DFT results

Cu / WC (remark: doubtful) / bulk modulus B 175 GPa [experiment: bulk modulus = 140 GPa (cold-drawn)]
CaGe3Se2S2 in No. 123 / GGA-PBEsol / G_VRH 40.89 GPa / Hill-averaged Young's modulus 101.5 GPa / elastic constant C11 166.0 GPa / elastic constant C12 14.17 GPa / elastic constant C13 13.74 GPa / elastic constant C33 173.1 GPa
HfZrO4 in P-4m2 / HSE06@PBE / calculated Eg^dir 6.364 eV
Ba3PbTa2O9 in P63/mmc / AM05 (remark: doubtful: it includes the strain energy of another functional's geometry) / formation energy from the elements -2.82 eV atom⁻¹
Pd3Nb2Se8 in Pbam, +2% biaxial strain in the (001) plane / r²SCAN / unit cell dimension a 11.23 angstrom / lattice parameter b 15.69 angstrom / c 3.581 angstrom / density ρ 5.981 g/cc / nearest-neighbor distance averaged over all atoms 2.482 angstrom / minimum first-shell coordination distance d_min of Se 2.452 angstrom
SnSi4C5 in No. 119, -0.75% (001) biaxial strain / MACE-MPA-0 (machine-learned potential) / elastic strain energy 1.203 meV/atom / direction-averaged in-plane stress σip (positive for tension) -2.252 GPa
GaInO3 in No. 148, [1-100], [11-20] shear strain component = +2.25% / GGA-PBE / electron effective mass 0.17 m0
Al2PAs in No. 115 / r²SCAN / formation energy from the elements -0.68 eV atom⁻¹
Sr2Cs2Cl3Br3 in No. 115 / PET-OMAD-S (machine-learned potential) / average volume per atom 38.2 Å3/atom
Co3Cu in No. 65 / MACE-MPA-0 (machine-learned potential) / lowest zone-centre optic mode frequency (negative when imaginary) 89.75 cm-1
FeB-type MnB in No. 62 / PW91 / mean density of states in a window of roughly ±0.2 eV centred on EF 0.509 states/eV per atom / spin polarization P close to the Fermi level 28.22 % / maximum site-projected spin moment 1.923 μB
trigonal Te in No. 152, +2% (0001) biaxial strain / PBE+D4 / average volume per atom 33.5 Å3/atom [experiment: unstrained Te (P3221): volume = 33.77 Å³/atom (diffraction)]
CdP4 in P21/c / GGA-PBEsol / average volume per atom 20.1 Å3/atom [experiment: volume = 20.67 Å³/atom (diffraction)]
Al2NAs in Pm / PW91 / mean density of states in a window of roughly ±0.4 eV centred on EF 0.077 states/eV per atom
Ga5AlN6 in Cm, -2.4% biaxial strain in the (001) plane / GFN1-xTB (tight binding) / average volume per atom 12.5 Å3/atom
AgGaSSe, sheet / r2SCAN+D3(BJ) (remark: doubtful) / work function Φ 5.73 eV
GeSi3O8 in Pmmm, +1.6% biaxial strain in the (001) plane / rigid-ion Morse (force field) / average volume per atom 8.8 Å3/atom
TiCo in No. 221 / GGA-PBEsol / unit cell dimension a 2.933 angstrom / density ρ 7.026 g/cc / nearest-neighbor distance averaged over all atoms 2.540 angstrom [experiment: a = 2.986 Å (powder, X-ray diffraction)]
Co7Ir3 in No. 156 / GGA-PBEsol / mean density of states in a window of roughly ±0.2 eV centred on EF 1.042 states/eV per atom / spin polarization P close to the Fermi level -19.36 % / maximum site-projected spin moment 1.640 μB
Al3Co in No. 123, +1.6% (001) biaxial strain / r²SCAN / strain along the (001) plane normal -1.651 %
BAlP2 in No. 156 / GGA-PBE / lowest zone-centre optic mode frequency (negative when imaginary) 129.0 cm-1
Ga9Fe3Dy in No. 12 / GGA-PBE / formation energy from the elements -0.23 eV atom⁻¹
Pb2SSe in No. 166 / GGA-PBE / elastic constant C33 75.20 GPa / elastic constant C44 42.36 GPa / Poisson's ratio from the Hill-averaged bulk and shear moduli 0.257 / longitudinal wave speed cL in a polycrystal 3.423 km s⁻¹ / transverse wave speed cT in a polycrystalline solid 1.958 km s⁻¹ / θD from the mean sound velocity 211.6 K
WTi3Zr3N7 in No. 8 / GGA-PBE / average nearest-neighbor distance at the 6-coordinate W site 2.216 angstrom
WGa3Al3O12 in No. 146 / GGA-PBEsol / formation energy from the elements -2.34 eV atom⁻¹
BaPI in No. 9 / PBE+D3 (remark: doubtful: the gap is so narrow that the bands may be inverted) / hole conductivity effective mass (directional harmonic mean) 1.551 m0
HfO2 in P42/nmc, -1% biaxial strain in the (001) plane / PET-MAD-S 1.6+D3(BJ) (machine-learned potential) / average volume per atom 10.9 Å3/atom [experiment: unstrained HfO2 (P21/c): volume = 11.53 Å³/atom (diffraction)]
GeSi2O6 in No. 21, +0.8% (010) biaxial strain / rigid-ion Morse (force field) / elastic strain energy 1.072 meV/atom / direction-averaged in-plane stress σip (positive for tension) 1.448 GPa
TaTiSiGe in No. 47, -1.5% (001) biaxial strain / vdW-DF-cx / calculated bandgap energy 0.00 eV
In2CuAg in No. 47 / GGA-PBE (remark: doubtful: it includes the strain energy of another functional's geometry) / formation energy from the elements 0.13 eV atom⁻¹
Fe in No. 139 / r²SCAN / mean density of states in a window of roughly ±0.4 eV centred on EF 1.099 states/eV per atom / maximum site-projected spin moment 2.472 μB [experiment: Fe (fcc, Fm-3m): ordered moment = 0.7 μB (for Fe, metastable fcc phase)]
Ca3SrF8 in No. 221, +2% axial strain in the [111] direction / GGA-PBEsol / static εr 8.1